Crystal & Symmetry & Case & Theory & Remark & Result & observed \\
\hline
molybdenum(IV) selenide & - & two-dimensional (2D) nanosheet, +1% uniaxial strain along a shortest lattice vector & rev-vdW-DF2 & - & lowest optical-branch frequency at the BZ center (negative for an imaginary mode) 161.2 cm^-1 & - \\
CsKNO$_{8}$I & No. 119 & - & DFT (LDA) & - & enthalpy of formation -0.53 eV per atom & - \\
K$_{2}$NiGe$_{2}$O$_{6}$ & No. 20 & - & PBE+U & - & net spin moment 0.18 μ_B/atom & - \\
cubic CsPbBr3 & Pm-3m & - & SCAN & - & V/N 41.5 A^3/atom & volume 40.45 Å³/atom (diffraction) \\
hexagonal lanthanum sesquioxide & - & -3% biaxial strain in the (0001) plane, other dimensions held & PBE0@PBE & doubtful: the step to a band edge, which was taken from another method's bands, may not hold here & calculated E$_{g}$ 6.40 eV & unstrained La2O3 (P-3m1): band gap 6.0 eV \\
CoSb$_{6}$Te$_{2}$ & No. 189 & - & DFT (LDA) & - & calculated E$_{g}$ 0.00 eV & - \\
orthorhombic dinickel germanide & - & - & LDA (VWN) & - & density of states within about 0.4 eV of the Fermi energy 0.467 states/eV per atom & - \\
ordered SrHf$_{0.5}$Zr$_{0.5}$O$_{3}$ & No. 127 & +2.4% biaxial strain in the (001) plane, other dimensions held & PET-OMAD-S (machine-learned potential) & - & ΔE vs. the undeformed cell 15.44 meV per atom; average in-plane stress (tensile positive) 7.227 GPa & - \\
ordered Al$_{0.25}$Ga$_{0.75}$Te$_{0.375}$Se$_{0.375}$S$_{0.25}$ & No. 6 & at 3 GPa & MACE-MPA-0+D3(BJ) (machine-learned potential) & - & V/N 23.7 A^3/atom & - \\
ordered Ge$_{0.5}$Si$_{0.5}$O$_{2}$ & No. 65 & +0.5% uniaxial strain along [100] & MACE-MPA-0 (machine-learned potential) & - & V/N 8.9 A^3/atom & - \\
EuV$_{6}$Sn$_{6}$ & No. 191 & - & PBE+U & - & lattice parameter a 5.542 angstrom; unit cell dimension c 9.333 angstrom & - \\
alpha-MoB2 & P6/mmm & - & DFT-PBEsol & - & density of states within about 0.2 eV of the Fermi energy 0.495 states/eV per atom; Fermi-surface average of v$_{F}$ 6.427 10⁵ m/s & - \\